According to GW (G0W0 from PBE), InHF₂ [P4/mmm] ((001) in-plane biaxial strain of +3%) has a calculated E_gap of 2.8 eV.

At the HSE06@PBE level, InBN₂ [P3m1] shows a calculated E_gap of 1.9 eV.

According to HSE03, Ti₂CaBaO₆ [Pmm2] (+4.5% uniaxial strain parallel to [010]) has a calculated E_gap of 3.0 eV.

At the DFT (PBE) level, a 2D form of MoTiWS₆ (+0.5% in-plane uniaxial strain perpendicular to the shortest lattice vector) shows a calculated E_gap of 0.3 eV.

According to DFT (PBE), GaFeMnAs [P2₁] (+2.25% (010) biaxial strain, out-of-plane dimension fixed) has a calculated E_gap of 0.0 eV.

At the HSE06@PBE level, RbCsAu6S4 [Cm] shows a calculated E_gap of 2.3 eV.

Measurements on Cu0.75Ni0.25 (alloy, Fm-3m) find a band gap of 0 eV (metallic, no gap). According to DFT-LDA, NiCu₃ [Pm3̄m] has a calculated E_gap of 0.0 eV.

At the HSE06@PBE level, phase III potassium nitrate (+1% uniaxial strain parallel to [11̄00]) shows a calculated E_gap of 5.1 eV.

Experiment gives SiC (P63mc) a band gap of 3.23 eV (4H, indirect). At the GW (G0W0 from PBE) level, 4H-SiC [P63mc] shows a calculated E_gap of 3.1 eV.

According to SCAN, IrPt₃Ge₂Si₂ [Pm] has a calculated E_gap of 0.0 eV.

At the HSE06@PBE level, ZrSi₂N₄ [P2₁/m] shows a calculated E_gap of 3.3 eV.

At the GW (G0W0 from PBE) level, MgCdZn2O4 [Amm2] shows a calculated E_gap of 1.6 eV.

At the DFT (PBEsol) level, SnAl₂Cd₃O₈ [Cm] shows a calculated E_gap of 0.9 eV.

Experimentally, CdTe (wurtzite, P63mc) has a band gap of 1.53 eV (nanostructure, micro-photoluminescence). At the hybrid DFT (HSE06) level, wurtzite cadmium telluride shows a calculated E_gap of 1.4 eV.

As measured, unstrained RbBr (Fm-3m) has a band gap of 7.2 eV. At the PW91 level, CsCl-type rubidium bromide (+0.75% uniaxial strain parallel to [110]) shows a calculated E_gap of 4.2 eV.

According to PBE0@PBE, GeSi2O6 [C222] (at 12 GPa) has a calculated E_gap of 7.5 eV.

At the DFT (PBE) level, Sc2In2AlN5 [R3m] shows a calculated E_gap of 1.0 eV.

Measurements on In2Ge2O7 (C2/m) at ambient pressure find a band gap of 4.43 eV. At the PBEsol+D3(BJ) level, In2Ge2O7 [Fd-3m] (at 6 GPa) shows a calculated E_gap of 1.6 eV.

According to DFT (PBE), W₂SSe₃ [P2/m] has a calculated E_gap of 0.8 eV.

At the HSE03 level, C₃Si₃N₈ [P6̄] shows a calculated E_gap of 3.6 eV.

According to DFT (PBEsol), Mn₂CaSb₂ [P3̄m1] ((0001) in-plane biaxial strain of -2.4%) has a calculated E_gap of 0.0 eV.

According to optB86b-vdW, WNbSi₄ [Amm2] has a calculated E_gap of 0.0 eV.

At the HSE03 level, a 2D form of Sn₂ZrS₆ shows a calculated E_gap of 1.6 eV.

At the DFT (r2SCAN) level, W3MoS5Se3 [Cm] shows a calculated E_gap of 0.9 eV.